According to DFT-HSE06, Sc2Se2Te (Immm) (+1% biaxial strain in the (001) plane, other dimensions held) has a mean NN distance of 2.739 Å, a minimum distance from Te to its nearest neighbors of 2.918 Å and a d_max from Te to its first coordination shell of 2.918 Å.
According to SG4, FeSn₈ (P6̄2m, no. 189) has a density of states within about 0.2 eV of the Fermi energy of 0.636 states/eV per atom.
At the HSE12s level, a freestanding sheet of ordered GeSe₀.₅Te₀.₅ (+1.5% uniaxial strain along a shortest lattice vector) shows a me* of 0.10 mₑ.
At the DFT-PBEsol level, Cs₄Sr₂Cl₄IBr₃ (Amm2, no. 38) (remark: without LO-TO splitting) shows a highest optical phonon frequency at Γ of 262 cm⁻¹.
At the MACE-MPA-0 (machine-learned potential) level, Hf₅TaGeC₃ (P3m1, no. 156) (remark: without LO-TO splitting) shows a highest optical phonon frequency at Γ of 557 cm⁻¹.
At the DFT-r2SCAN level, CoPt3 (Pm-3m) (-1.5% uniaxial strain along [110]) shows a magnetic moment of 0.77 Bohr magnetons per atom. Measurements on unstrained Co0.25Pt0.75 (Pm-3m) find a saturation moment per atom of 0.7 μB.
According to RS-DDH, P₄SO₆ (P2₁/c, no. 14) has a calculated E_gap of 5.96 eV.
At the DFT-PBEsol level, Au₈Ge (I4/mmm, no. 139) shows an enthalpy of formation of 0.03 eV/atom.